Calculated properties

NaC4N3 [R-3c] by r2SCAN => crystallographic density Dx 1.68 g/cm³, signed distance to the hull of all other phases (positive above) 322 meV atom⁻¹, cohesive energy Ec 5.60 eV atom⁻¹
ordered Hf0.5Zr0.5Re2 [P-3m1] by r2SCAN => crystallographic density Dx 16.29 g/cm³, signed distance to the hull of all other phases (positive above) 0 meV atom⁻¹, cohesive energy Ec 7.46 eV atom⁻¹, electronic density of states at the Fermi level N(EF) 0.71 per eV per atom
Si2O3Cl2 [P321] by vdW-DF-cx => average volume per atom 23.8 Å3/atom [measured: Si2O3Cl2 (R-3): volume 20.34 Å³/atom (291 K, diffraction)]
Ni11Fe4S16 [I-42m] by r2SCAN => largest atomic magnetic moment 3.18 μ_B, saturation magnetic polarisation Js 0.00 T, unsigned degree of spin polarisation at EF 80 %, magnetic energy difference ΔE = E_other − EFM (lowest-energy other order) 25 meV per magnetic atom
Ti3Co6Ge2As [I4/mmm] by r2SCAN => net magnetic moment μ 0.58 μB/atom
ruarsite (RuAsS) by r2SCAN => crystallographic density Dx 7.02 g/cm³, signed distance to the hull of all other phases (positive above) 11 meV atom⁻¹, cohesive energy Ec 4.63 eV atom⁻¹ [measured: density 7.08 g/cm³ (ruarsite)]
TiTa4O5 [C2/m] by PBE => formation enthalpy -1.82 eV atom⁻¹
Pt2Sn3Sb3 [R-3] by r2SCAN => average volume per atom 26.2 Å3/atom
Li5MnN4 [I-42m] by r2SCAN => crystallographic density Dx 2.60 g/cm³, signed distance to the hull of all other phases (positive above) 204 meV atom⁻¹, cohesive energy Ec 3.43 eV atom⁻¹
CaIrSi [P4/nmm] by PBE => average volume per atom 19.9 Å3/atom
HfB [Pbam] by PBE => bulk elastic modulus 181 GPa
TaNiAl [F-43m] by r2SCAN => crystallographic density Dx 9.39 g/cm³, signed distance to the hull of all other phases (positive above) 109 meV atom⁻¹, cohesive energy Ec 5.78 eV atom⁻¹
YAu8 [P-31m] by r2SCAN => bulk elastic modulus 131 GPa
CsCu3S2 [P-3m1] by PBE => average volume per atom 28.6 Å3/atom
B5P [P4mm] by r2SCAN => computed electronic band gap 0.95 eV
CaPtAl [Pnma] by r2SCAN => net magnetic moment μ 0.00 μB/atom
Cu2MnO4 [Imma] by r2SCAN => crystallographic density Dx 5.83 g/cm³, signed distance to the hull of all other phases (positive above) 26 meV atom⁻¹, cohesive energy Ec 4.47 eV atom⁻¹, electronic density of states at the Fermi level N(EF) 0.18 per eV per atom
Sc2FeAlSi [C2/m] by r2SCAN => average volume per atom 17.6 Å3/atom
AcSn2Br7 [P21/m] by r²SCAN+rVV10 => formation enthalpy -1.40 eV atom⁻¹
Sr2CrMoO6 [I4/mmm] by r2SCAN => average volume per atom 12.0 Å3/atom
Rb2Ac3AsS4 [R-3m] by r²SCAN+rVV10 => average volume per atom 32.6 Å3/atom
AlI2Br [C2/m] by r²SCAN+D4 => lattice energy (E_latt) 84.3 kJ/mol
Rb2CuMnCl6 [I4/mmm] by r²SCAN+rVV10 => computed electronic band gap 0.00 eV
CdS2 [Pnnm] by r2SCAN => formation enthalpy -0.46 eV atom⁻¹
Ta2Os2Ga [R-3m] by r2SCAN => G 120 GPa, Young's modulus 314 GPa
OsBeSi [Fdd2] by r2SCAN => G 169.2 GPa, Young's modulus 416 GPa
LiTaMoO6 [P-421m], pH: 7 by a Pourbaix diagram (r²SCAN, with tabulated energies of ions and oxides) => Gibbs free energy relative to the stable Pourbaix phases at 1.23 V and pH 7 0.09 eV atom⁻¹, mole fraction of constituent elements other than O and H leached or evolved as gas at 1.23 V, pH 7 64 %, volume ratio of oxygen-containing solid products to the parent phase at pH 7 and 1.23 V 0.5
MgP4 [P2_1/c] by HSE06 => computed electronic band gap 1.74 eV
BaLu2F8 [C2/m] by PBE => formation enthalpy -4.00 eV atom⁻¹
Li4NiMoO6 [C2] by PBE => largest atomic magnetic moment 1.52 μ_B, saturation magnetic polarisation Js 0.22 T, magnetic energy difference ΔE = E_other − EFM (lowest-energy other order) -0.1 meV per magnetic atom
YSeF [Cmcm] by r²SCANh => computed electronic band gap 3.43 eV
GaAsTe [P2_1] by rev-vdW-DF2 => area-normalized exfoliation energy 20.6 meV/Å²